- Cu2Bi2O2SSe (space group P4mm), +1.2% uniaxial strain along [001]: MACE-MPA-0+D3(BJ) (machine-learned potential) lowest zone-center optical phonon frequency (negative if imaginary) 53.09 cm-1
- Al5AgTaTi (space group P4/mmm, No. 123): SevenNet-l3i5 (machine-learned potential) C44 28.70 GPa, Poisson's ratio (Hill) 0.384, longitudinal wave speed cL in a polycrystal 5.158 km/s, transverse acoustic velocity vT in polycrystalline form 2.240 km/s, θD from the mean sound velocity 297.6 K
- ZnLiY4 (space group P4/mmm, No. 123): GGA-PBEsol C33 61.81 GPa, C44 37.58 GPa, Poisson's ratio (Hill) 0.245, longitudinal wave speed cL in a polycrystal 4.155 km/s, transverse acoustic velocity vT in polycrystalline form 2.416 km/s, θD from the mean sound velocity 269.9 K
- Ga2B2P3Sb (space group R3m): HSE computed min. direct gap 1.281 eV, directional harmonic mean hole mass ⟨1/mh*⟩⁻¹ 0.243 m_0
- KAuO2 (space group C2/m): TASK directional harmonic mean hole mass ⟨1/mh*⟩⁻¹ 1.730 m_0, median energy of optical excitations 7.412 eV
- Ga3Sc2N5 (space group Imm2, No. 44): r2SCAN+SOC enthalpy of formation -1.08 eV atom⁻¹
- AgBF4 (space group Cmcm, No. 63): r2SCAN-L (remark: doubtful: it includes the strain energy of another functional's geometry) enthalpy of formation -2.34 eV atom⁻¹
- Ge3Si (space group Pmma, No. 51), +3% biaxial strain in the (010) plane: Tersoff (force field) (remark: without LO-TO splitting) highest-frequency Γ mode without LO–TO splitting 413 cm-1
- Ni2In (space group Fd-3m), on the lattice of Cu2In: PBEsol+DMFT maximum dynamically screened moment of a d shell in the paramagnetic state 0.239 μB, largest instantaneous d-electron local moment 1.024 μB, mass enhancement factor 1.939
- Ru2CuAl (space group Pmmm), on the lattice of Pt2CuAl: HSE computed bandgap 0.00 eV
- FeB-type LaSi: OFR2 (remark: doubtful: the cell isn't fully relaxed) V/N 25.3 Å3/atom [expt.: volume 25.16 Å³/atom (diffraction)]
- Hf3MoW2N6 (space group R32): BEEF-vdW N(E) within ~0.4 eV of EF 0.430 states/eV per atom
- HgAg2SiSeTe3 (space group Cm, No. 8): GGA-PBEsol (remark: without LO-TO splitting) highest-frequency Γ mode without LO–TO splitting 379 cm-1
- Sn3Mn4Mg4Ge (space group I4mm, No. 107): GGA-PBEsol V/N 18.0 Å3/atom
- Hf4ZnSnO2 (space group P-6m2): r²SCAN (remark: doubtful: it relaxed to a cell whose proportions differ from the given one's by over 8%) computed bandgap 0.00 eV
- PbSi3Ge4 (space group R3m, No. 160), -1.5% biaxial strain in the (0001) plane: PET-MAD-S 1.6 (machine-learned potential) lowest zone-center optical phonon frequency (negative if imaginary) 34.64 cm-1
- HgZr2I2Br2 (space group C2/m, No. 12): HSE (remark: doubtful: it relaxed to a cell whose proportions differ from the given one's by over 8%) V/N 36.7 Å3/atom
- FeMn3Hf2 (space group R-3m, No. 166), +2% uniaxial strain along [0001], other dimensions held: HSE (remark: doubtful) total energy per atom referenced to zero strain 4.409 meV per atom, uniaxial normal stress (compression negative) 3.688 GPa
- WSnBaO6 (space group P312, No. 149): HSE V/N 15.8 Å3/atom
- Pt3Ba (space group R-3m, No. 166), -1.5% uniaxial strain along [11-20]: MACE-MPA-0 (machine-learned potential) total energy per atom referenced to zero strain 3.345 meV per atom, uniaxial normal stress (compression negative) -2.857 GPa
- InCu (space group P6_3/mmc, No. 194), +3% uniaxial strain along [1-100]: MACE-MPA-0 (machine-learned potential) V/N 19.4 Å3/atom
- PbSiP2 (space group I-42d, No. 122), on the lattice of CdSiP2: GGA-PBEsol (remark: without LO-TO splitting) highest-frequency Γ mode without LO–TO splitting 573 cm-1
- Er2O2S (space group P-3m1): HISS computed bandgap 4.19 eV
- Cu2ScLa (space group P4/mmm, No. 123): PET-OMat-S (machine-learned potential) lowest zone-center optical phonon frequency (negative if imaginary) 72.32 cm-1
- Mg2SiGeAs4 (space group I-4, No. 82): WC electron effective mass m* 0.09 m_0
- La4Se3SAt4 (space group Cm, No. 8): r2SCAN+D4 V/N 38.8 Å3/atom
- Al5P2AsSb2 (space group I-4m2, No. 119): GGA-PBEsol electron effective mass m* 0.31 m_0
- AgBaBr6 (space group R-3m, No. 166): PET-MAD-S 1.6 (machine-learned potential) (remark: without LO-TO splitting) highest-frequency Γ mode without LO–TO splitting 180 cm-1
- AlGaPAs (space group R3m, No. 160): HSE03 computed bandgap 1.93 eV
- ZnTiZr (space group I4mm, No. 107): HSE lowest zone-center optical phonon frequency (negative if imaginary) 164.7 cm-1
- AlInMgSe2S2 (space group C2, No. 5): r²SCAN enthalpy of formation -1.14 eV atom⁻¹
- Cu4Zr6TiSc (space group I4mm, No. 107): SOGGA N(E) within ~0.4 eV of EF 0.733 states/eV per atom